Tl2Ag2HfTe4 (C2/m) by DFT-HSE06 => calculated E$_{g}$ (direct) 0.70 eV, density 8.05 g/cm³, energy above the convex hull of competing phases 22 meV atom⁻¹
Mg$_{2}$ZrO$_{4}$ (C2/m) by DFT-HSE06 => calculated E$_{g}$ (direct) 5.57 eV
CaBe$_{2}$Te$_{3}$ (Imm2) by DFT-HSE06 => calculated E$_{g}$ (direct) 2.39 eV, calculated band gap including spin-orbit coupling 2.17 eV, density 4.34 g/cm³, energy above the convex hull of competing phases 189 meV atom⁻¹
CdVO$_{3}$Cl (Pnma) by DFT-HSE06 => calculated E$_{g}$ (direct) 4.33 eV, density 4.06 g/cm³, energy above the convex hull of competing phases 8 meV atom⁻¹
pyrite-type zinc diselenide (Pa-3) by DFT-HSE06 => calculated E$_{g}$ (direct) 2.00 eV, calculated band gap including spin-orbit coupling 1.64 eV
Cd$_{2}$ZnSe$_{2}$S (Cmc2$_{1}$) by DFT-HSE06 => calculated E$_{g}$ (direct) 2.03 eV
Ga$_{2}$AsP (P-4m2) by DFT-HSE06 => calculated E$_{g}$ (direct) 1.93 eV, calculated band gap including spin-orbit coupling 1.85 eV, density 4.71 g/cm³, energy above the convex hull of competing phases 9 meV atom⁻¹ [experiment: Ga2AsP (alloy, F-43m): band gap 2.0 eV (300 K); GaP0.5As0.5 (alloy, F-43m): smallest direct gap 2.04 eV (polycrystal, 1e+17 carriers per cm³, 300 K, electroreflectance)]
chalcopyrite silver thioaluminate by DFT-r2SCAN => calculated E$_{g}$ (direct) 2.52 eV [experiment: band gap 3.13 eV (single crystal, room-temperature gap)]
Hg$_{2}$TeO$_{5}$ (Pna2$_{1}$) by DFT-HSE06 => calculated E$_{g}$ (direct) 1.84 eV
cubic GdNiSb by DFT-r2SCAN => calculated E$_{g}$ (direct) 1.11 eV, calculated band gap including spin-orbit coupling 0.43 eV
β-zinc tetraborate by DFT-HSE06 => calculated E$_{g}$ (direct) 7.92 eV
Sr$_{3}$Mo$_{2}$O$_{9}$ (C2/c) by DFT-HSE06 => calculated E$_{g}$ (direct) 4.03 eV, calculated band gap including spin-orbit coupling 4.02 eV, density 5.40 g/cm³, energy above the convex hull of competing phases 52 meV atom⁻¹
Mg$_{2}$ZnS$_{3}$ (Cc) by DFT-r2SCAN => calculated E$_{g}$ (direct) 3.60 eV
LaCu3Cr4O12 (Im-3) by r²SCANh => calculated E$_{g}$ (direct) 1.51 eV, calculated band gap including spin-orbit coupling 1.36 eV, density 6.24 g/cm³, energy above the convex hull of competing phases 8 meV atom⁻¹
cubic double perovskite PMW by DFT-HSE06 => calculated E$_{g}$ (direct) 3.83 eV, calculated band gap including spin-orbit coupling 3.42 eV
CuAlSeS (I2$_{1}$2$_{1}$2$_{1}$) by r²SCANh => calculated E$_{g}$ (direct) 2.57 eV, calculated band gap including spin-orbit coupling 2.56 eV, density 4.20 g/cm³, energy above the convex hull of competing phases 9 meV atom⁻¹
wurtz-stannite Li$_{2}$CdSnS$_{4}$ by DFT-HSE06 => calculated E$_{g}$ (direct) 3.07 eV, calculated band gap including spin-orbit coupling 3.05 eV [experiment: optical gap 3.26 eV (diffuse-reflectance spectroscopy), band gap 3.26 eV (powder, diffuse reflectance)]
defect chalcopyrite zinc gallium telluride by HSEsol => calculated E$_{g}$ (direct) 1.95 eV, calculated band gap including spin-orbit coupling 1.43 eV, density 5.72 g/cm³, energy above the convex hull of competing phases -18 meV atom⁻¹ [experiment: band gap 1.35 eV (defect chalcopyrite, 298 K), band gap 1.35 eV (defect chalcopyrite, 298 K, structure uncertain), density 5.67 g/cm³ (defect chalcopyrite, structure type marked uncertain)]
Sn$_{6}$SiO$_{8}$ (P6$_{3}$mc) by DFT-HSE06 => calculated E$_{g}$ (direct) 2.43 eV, calculated band gap including spin-orbit coupling 2.41 eV
SrAs2O6 (P63/mcm) by DFT-HSE06 => calculated E$_{g}$ (direct) 5.83 eV, calculated band gap including spin-orbit coupling 5.57 eV
Cs$_{2}$AgNbTe$_{4}$ (Fddd) by r²SCAN+rVV10 => calculated E$_{g}$ (direct) 1.64 eV
K2Er2B2TeO10 (P21/c) by DFT-HSE06 (remark: 4f levels left out) => calculated E$_{g}$ (direct) 5.10 eV
Na$_{2}$HgGeTe$_{4}$ (I-4) by HSEsol => calculated E$_{g}$ (direct) 1.72 eV, density 4.90 g/cm³, energy above the convex hull of competing phases 51 meV atom⁻¹
Ag2HgSnTe2S2 (C2) by r²SCAN+rVV10 => calculated E$_{g}$ (direct) 0.25 eV